AgInSn3 in C2/m / SevenNet-0 (machine-learned potential) (remark: without LO-TO splitting) / top zone-centre optical mode: 112 cm^-1
PtCu2Al2 in P3m1 / DFT-PBEsol (remark: without LO-TO splitting) / top zone-centre optical mode: 364 cm^-1
Y2FeNiGe4 in Amm2 / DFT-PBEsol (remark: without LO-TO splitting) / top zone-centre optical mode: 335 cm^-1
Mg2GeO4 in Fddd / DFT-PBEsol (remark: without LO-TO splitting) / top zone-centre optical mode: 771 cm^-1 [experimental value: Mg2GeO4 (Fd-3m): highest zone-centre phonon = 777 cm⁻¹ (powder, Raman)]
CdPbSn2Te4 in C2/m / DFT-PBEsol (remark: without LO-TO splitting) / top zone-centre optical mode: 116 cm^-1
O4Sr5 in I4/m / DFT-PBEsol (remark: without LO-TO splitting) / top zone-centre optical mode: 333 cm^-1
C2Hf2NZr in P-3m1 / PET-OMat-S (machine-learned potential) (remark: without LO-TO splitting) / top zone-centre optical mode: 633 cm^-1
ordered Cs0.2K0.8H in C2/m / PET-OMAD-S+D3(BJ) (machine-learned potential) (remark: without LO-TO splitting) / top zone-centre optical mode: 803 cm^-1
Cu4Ni5 in I4/mmm / DFT-PBEsol (remark: without LO-TO splitting) / top zone-centre optical mode: 268 cm^-1
ZrNiSi in I4/mmm / DFT-PBEsol (remark: without LO-TO splitting) / top zone-centre optical mode: 387 cm^-1
Ag4CuIn in Amm2 / DFT-PBEsol (remark: without LO-TO splitting) / top zone-centre optical mode: 180 cm^-1
Co6Ge4ScSi2 in P6/mmm / PET-OMat-S (machine-learned potential) (remark: without LO-TO splitting) / top zone-centre optical mode: 417 cm^-1
CdPb3SSe3 in Cm / DFT-PBEsol (remark: without LO-TO splitting) / top zone-centre optical mode: 188 cm^-1
Al4Pt2Rh in R-3m / DFT-PBEsol (remark: without LO-TO splitting) / top zone-centre optical mode: 357 cm^-1
GeLaRh in C2/m / PET-OMat-S (machine-learned potential) (remark: without LO-TO splitting) / top zone-centre optical mode: 254 cm^-1
CuSbSe in Pmn2_1 / DFT-PBEsol (remark: without LO-TO splitting) / top zone-centre optical mode: 197 cm^-1
GaIrSc in P-62m / DFT-PBEsol (remark: without LO-TO splitting) / top zone-centre optical mode: 259 cm^-1
Ag2Ba in P6/mmm / PET-MAD-S 1.6 (machine-learned potential) (remark: without LO-TO splitting) / top zone-centre optical mode: 130 cm^-1
AuCu4 in Immm / EAM (force field) (remark: without LO-TO splitting) / top zone-centre optical mode: 244 cm^-1
InIr2Ti in P4/mmm / MACE-MPA-0 (machine-learned potential) (remark: without LO-TO splitting) / top zone-centre optical mode: 253 cm^-1
Hf2TaAu in P4/mmm / DFT-PBEsol (remark: without LO-TO splitting) / top zone-centre optical mode: 165 cm^-1
Cu8As in I4/mmm / MACE-MPA-0 (machine-learned potential) (remark: without LO-TO splitting) / top zone-centre optical mode: 199 cm^-1
CNNbTa in P3m1 / MACE-MPA-0 (machine-learned potential) (remark: without LO-TO splitting) / top zone-centre optical mode: 481 cm^-1
Ca2O3Sr in P-3m1 / MACE-MPA-0+D3(BJ) (machine-learned potential) (remark: without LO-TO splitting) / top zone-centre optical mode: 493 cm^-1
Ge2InPd7 in I4/mmm / DFT-PBEsol (remark: without LO-TO splitting) / top zone-centre optical mode: 246 cm^-1
K3WS4 in I-43m / MACE-MPA-0 (machine-learned potential) (remark: without LO-TO splitting) / top zone-centre optical mode: 391 cm^-1
HfAu5 in C2/m / PET-OMAD-S (machine-learned potential) (remark: without LO-TO splitting) / top zone-centre optical mode: 146 cm^-1
HgIn6Te4 in P-1 / MACE-MPA-0 (machine-learned potential) (remark: without LO-TO splitting) / top zone-centre optical mode: 112 cm^-1
CaCoIrSi2 in I-4m2 / PET-OMat-S (machine-learned potential) (remark: without LO-TO splitting) / top zone-centre optical mode: 413 cm^-1
AsCuZn in F-43m / PET-OMAD-S (machine-learned potential) (remark: without LO-TO splitting) / top zone-centre optical mode: 190 cm^-1
CdH3I3S in P1 / PET-OMAD-S+D3(BJ) (machine-learned potential) (remark: without LO-TO splitting) / top zone-centre optical mode: 2102 cm^-1
BiSbSeTe2 in R-3m / MACE-MPA-0+D3(BJ) (machine-learned potential) (remark: without LO-TO splitting) / top zone-centre optical mode: 191 cm^-1